Calculated properties

HSE06 gives rutile SnO2 (P42/mnm) (-0.8% uniaxial strain along [110]) a lowest ω_opt(Γ) (< 0 if imaginary) of 125.3 cm-1.
PET-OMat-S (machine-learned potential) predicts that Cd₂Pb₂P₃Sb (C2) has a Voigt–Reuss–Hill shear modulus of 18.30 GPa, a Hill Young's modulus EH of 48.00 GPa, a ν_VRH of 0.311, a polycrystalline longitudinal sound velocity of 3.370 km/s, a shear sound speed (polycrystalline) of 1.764 km/s and a Debye temperature from elastic constants of 188.8 K.
HSE06 gives VMo3 (Fm-3m) a density of states within about 0.2 eV of the Fermi energy of 0.414 states/eV per atom and a ⟨vF⟩ of 8.236 10⁵ m/s.
HSE12s gives Co₄Ga₃Ge (P4/mmm) (-0.5% uniaxial strain parallel to [110]) a net magnetization of 0.96 μB/atom.
PBEsol predicts that RbKO (P4₂/mmc) has a low-frequency dielectric constant of 10.8.
LDA gives Rb₃NaH₄Po₄ (Imm2) a formation enthalpy of -0.48 eV/atom.
r2SCAN predicts that In4Al2NSbAs4 (Pm) has a cell length a of 7.194 angstrom, a unit-cell parameter b of 4.100 angstrom, a lattice parameter c of 10.18 angstrom, a D_calc of 5.247 g/cc, a mean nearest-neighbor separation of 2.426 angstrom and a conventional unit cell angle β of 90.03 deg.
HSE06 gives SrYIn₄ (I-4m2) a lowest ω_opt(Γ) (< 0 if imaginary) of -39.89 cm-1.
EAM (force field) predicts that TaMo₈ (I4/mmm) has a cell volume per atom of 15.8 A^3/atom.
LDA gives ZrTe (P4/nmm) a lowest ω_opt(Γ) (< 0 if imaginary) of 66.74 cm-1.
r2SCAN predicts that YScAg2 (P4/mmm) (on the lattice of YScCu2) has a mean nearest-neighbor separation of 2.857 angstrom and a mean bond length between the Ag site and its 13 nearest neighbours of 3.051 angstrom.
r2SCAN gives Sn₅GeSi₃C₃ (Cm) (-1% equibiaxial strain in (010)) a density of states within about 0.4 eV of the Fermi energy of 0.084 states/eV per atom, an elastic strain energy of 2.554 meV/atom and a mean biaxial stress (tension positive) of -2.016 GPa.
r2SCAN gives CaCdF4 (Pmmn) (2 + 2 superlattice) a mean bond length at the Cd site for 8-fold coordination of 2.340 angstrom.
r2SCAN predicts that HfAuAl (F-43m) has a me* of 0.38 m_0.
HISS predicts that Cd₄PbS₄Se (R3m) has a calculated E_gap of 2.11 eV.
TPSS gives TaCo (Pm-3m) (on the lattice of VCo) a calculated E_gap of 0.00 eV.
HSE06 predicts that YNi₂GeP (I4mm) has a density of states within about 0.2 eV of the Fermi energy of 0.315 states/eV per atom.
mTASK gives BaSrSeSO₈ (P3m1) (+1% equibiaxial strain in (10-10)) a calculated E_gap of 6.50 eV.
HSE06 gives RuAgO3 (Pmmm) a cell volume per atom of 12.0 A^3/atom.
rev-vdW-DF2 gives ordered Pd₅Zn₀.₅Hg₀.₅ (C2/m) a density of states within about 0.4 eV of the Fermi energy of 1.197 states/eV per atom.
Experiment gives Se (P3221) at ambient pressure a smallest direct gap of 1.95 eV (at an unstated temperature). HSE06+D3(BJ) gives trigonal Se (P3121) (at 2 GPa) a calculated direct band gap of 1.338 eV.
optPBE-vdW predicts that PdNi3Si4 (Amm2) (+1% biaxial strain in the (100) plane) has a density of states within about 0.2 eV of the Fermi energy of 0.310 states/eV per atom, an elastic strain energy of 1.641 meV/atom and a mean biaxial stress (tension positive) of 1.812 GPa.
MACE-MPA-0 (machine-learned potential) gives Zr₂SiGeTeSe (Pmm2) (remark: doubtful: it relaxed to a cell whose proportions differ from the given one's by over 8%) a cell volume per atom of 20.1 A^3/atom.
r2SCAN gives ordered CuS₀.₅Te₀.₅ (P-4m2) (+0.8% equibiaxial strain in (100)) a lattice parameter c of 5.732 angstrom, a D_calc of 5.727 g/cc, a mean nearest-neighbor separation of 2.313 angstrom, a shortest S nearest-neighbour distance of 2.233 angstrom, a distance from S to its farthest first-shell neighbor of 2.233 angstrom and a strain component in the direction normal to (100) of -0.915 %.
HSE12 gives ZrVW₂ (P4/mmm) a density of states within about 0.2 eV of the Fermi energy of 0.894 states/eV per atom and a ⟨vF⟩ of 5.209 10⁵ m/s.
HSE06 predicts that Ti₃C₂P (P6₃/mmc) has a calculated E_gap of 0.00 eV.
r2SCAN predicts that BaRuIrAs₂ (I-4m2) has a ρλ along the c-axis of 35.53 10⁻¹⁶ Ω m².
r2SCAN gives ordered Sn₀.₅Ge₀.₅ (Pmma) (2 GPa) a cell length a of 4.259 angstrom, a unit-cell parameter b of 4.290 angstrom, a lattice parameter c of 6.102 angstrom, a D_calc of 5.699 g/cc, a mean nearest-neighbor separation of 2.568 angstrom and a shortest Sn nearest-neighbour distance of 2.624 angstrom.
rSCAN gives ordered Hf₀.₂₅Ti₀.₇₅C (Pm-3m) a cell volume per atom of 10.7 A^3/atom.
MACE-MPA-0+D3(BJ) (machine-learned potential) gives MgSnO3 (Imma) a cell volume per atom of 11.5 A^3/atom.
r2SCAN gives FeGa (P6/mmm) a density of states within about 0.2 eV of the Fermi energy of 0.449 states/eV per atom, a spin polarisation of the electronic states near the Fermi level of -35.54 % and a highest spin magnetic moment among all atomic sites of 2.252 μ_B.
HSE06 predicts that Co₂TaAl₃ (Cmmm) has a formation enthalpy of -0.05 eV/atom.